Computed values

PET-MAD-S 1.6+D3(BJ) (machine-learned potential) gives tetragonal beryllium oxide (BeO) in I4/m, no. 87 an average volume per atom of 7.9 A^3/atom. In the lab, BeO (P63mc) shows a volume of 6.90 Å³/atom (diffraction).

optB88-vdW predicts that tetragonal HfZrAg in I4mm, no. 107 has an average volume per atom of 21.1 A^3/atom.

rVV10 predicts that hexagonal ZrNiCuAl in P63mc, no. 186 has an average volume per atom of 15.4 A^3/atom.

PBEsol+D3(BJ) gives CsRb2P in Fm-3m a wavenumber of the lowest-lying optical phonon at the Brillouin zone centre (negative if imaginary) of 72.88 cm⁻¹.

DFT (PBEsol) predicts that trigonal Ti6N in P-31m, no. 162 (+0.5% biaxial strain parallel to (0001)) has a DOS near EF (about ±0.2 eV) of 0.891 states/eV per atom, an E(ε) − E(0) of 0.626 meV/atom and an average in-plane stress (σxx + σyy)/2 (tensile > 0) of 1.305 GPa.

r2SCAN meta-GGA gives Be2Cd2Se3Te in Pm a formation energy from the elements of -0.59 eV atom⁻¹.

MACE-MPA-0 (machine-learned potential) gives orthorhombic Nb3Fe3Ni3InGa2 in Imm2, no. 44 a formation energy from the elements of -0.17 eV atom⁻¹.

WC predicts that Ti3Si in Pm-3n (on the lattice of V3Si) has a computed band-gap energy of 0.00 eV.

r2SCAN meta-GGA predicts that monoclinic NaLa2CsTe4 in P2/m, no. 10 has a directional harmonic mean hole mass ⟨1/mh*⟩⁻¹ of 0.519 m_0.

DFT (PBEsol) gives tetragonal CsRbSe in P4/nmm, no. 129 a directional harmonic mean hole mass ⟨1/mh*⟩⁻¹ of 1.333 m_0, a Voigt–Reuss–Hill shear modulus of 5.90 GPa, a VRH Young's modulus of 15.53 GPa, a c11 of 23.14 GPa and a c12 of 5.41 GPa.

DFT (PBEsol) gives monoclinic W2MoC2Si in Cm, no. 8 a wavenumber of the lowest-lying optical phonon at the Brillouin zone centre (negative if imaginary) of 143.1 cm⁻¹, a total EPC strength λ of 0.263 and an electron MFP at 300 K of 8.407 nm.

SCAN gives ZnSiN2 in I-42d a directional harmonic mean hole mass ⟨1/mh*⟩⁻¹ of 1.178 m_0.

vdW-DF2 predicts that tetragonal palladium(II) selenide (PdSe) in P42/mmc, no. 131 (at 6 GPa) has an average volume per atom of 23.0 A^3/atom. When PdSe (P42/mbc) at ambient pressure is measured, the volume is 19.50 Å³/atom (153 K, diffraction).

PBEsol+DMFT predicts that TiWCr2 in Fm-3m has a computed band-gap energy of 0.00 eV.

DFT (PBEsol) predicts that AlSiP in P3m1 has a formation energy from the elements of -0.33 eV atom⁻¹.

r2SCAN meta-GGA predicts that tetragonal YHfAs in P4/nmm, no. 129 has an average volume per atom of 22.0 A^3/atom.

PET-OMat-S (machine-learned potential) predicts that tetragonal YSc5Al4 in P4/mmm, no. 123 has a formation energy from the elements of -0.35 eV atom⁻¹.

r²SCANh gives trigonal CdHg2Zn3Te6 in P3m1, no. 156 a computed band-gap energy of 0.89 eV.

r2SCAN meta-GGA predicts that tetragonal Ti2Mo2GeSi in P4mm, no. 99 has an out-of-plane (c-axis) ρλ product of 20.03 10⁻¹⁶ Ω m².

DFT (PBEsol) predicts that Cu2AlGaO4 in P-3m1 (1 + 1 superlattice) has an elastic Debye temperature θD of 536.0 K.

DFT (PBEsol) predicts that orthorhombic Mn2AlIn3 in Fmmm, no. 69 has a K0 of 85 GPa.

DFT (PBEsol) gives tetragonal indium monoxide (InO) in I4/mmm, no. 139 an average volume per atom of 18.2 A^3/atom.

B3LYP gives monoclinic Sr2Sc3InO8 in Cm, no. 8 (+2.25% biaxial strain parallel to (100)) a computed band-gap energy of 5.05 eV.

r2SCAN meta-GGA predicts that cubic MgLiCuZn in F-43m, no. 216 has a computed band-gap energy of 0.00 eV.